DFT results

Q: What does r2SCAN+rVV10 give for SbAsTe2Se in R3m?
A: The cell volume per atom is 28.8 Å³/atom.

Q: What does r2SCAN+U give for Cr2TcO6 in P42/mnm?
A: The cell volume per atom is 10.1 Å³/atom.

Q: What does r2SCAN+U give for TlCu3O2 in F-43m?
A: The cell volume per atom is 18.2 Å³/atom.

Q: What does r2SCAN+rVV10 give for AsGa2Te in P-3m1?
A: The cell volume per atom is 26.5 Å³/atom.

Task: estimate the hybrid DFT (HSE06) result for BeP2 in P21/c.
Answer: cell volume per atom 16.1 Å³/atom

As measured, Mg2Sr (P63/mmc) has a volume of 31.40 Å³/atom (diffraction).
Q: What does DFT (r2SCAN) give for C14 Mg2Sr in P63/mmc?
A: The cell volume per atom is 31.3 Å³/atom.

Task: estimate the r2SCAN+rVV10 result for In4AsP3 in Pmn21.
Answer: cell volume per atom 26.1 Å³/atom

Task: estimate the DFT (r2SCAN) result for Ge5MnSeTe6 in R3m.
Answer: cell volume per atom 27.3 Å³/atom

Task: estimate the r2SCAN+rVV10 result for ordered Zr0.5Ti0.5O2 in I41/a.
Answer: cell volume per atom 10.7 Å³/atom

Task: estimate the DFT (r2SCAN) result for Al2AuCTa3 in Fd-3m.
Answer: cell volume per atom 14.8 Å³/atom

Task: estimate the DFT (r2SCAN) result for Cs4MgZn5Te8 in I222.
Answer: cell volume per atom 35.8 Å³/atom

Experiment gives Li2O2 (P63/mmc) a volume of 8.37 Å³/atom (diffraction).
Q: What does DFT (r2SCAN) give for Li2O2 in Pnnm?
A: The cell volume per atom is 8.9 Å³/atom.